crystal	symmetry	expt.	method	mean atomic volume [Å³/atom]
Zr<sub>5</sub>AlSb<sub>3</sub>	P6<sub>3</sub>/mcm, no. 193	-	r²SCAN	21.2
Cu<sub>5</sub>Au<sub>2</sub>Ge	I4/mmm, no. 139	-	r²SCAN	13.5
LiSnF<sub>5</sub>	C2/c, no. 15	-	r²SCAN	14.2
C4H5FO2	P21/c	volume 10.01 Å³/atom (150 K, diffraction)	r2SCAN+rVV10	9.2
Sr<sub>3</sub>Pd<sub>4</sub>Al<sub>7</sub>	C2/m, no. 12	-	r²SCAN	21.2
Ta<sub>4</sub>Cr<sub>3</sub>Mn	P4/mmm, no. 123	-	r²SCAN	14.7
Y<sub>4</sub>Ni<sub>3</sub>Si	Pmm2, no. 25	-	r²SCAN	20.8
Y<sub>2</sub>CoNi	P2<sub>1</sub>/m, no. 11	-	r²SCAN	20.4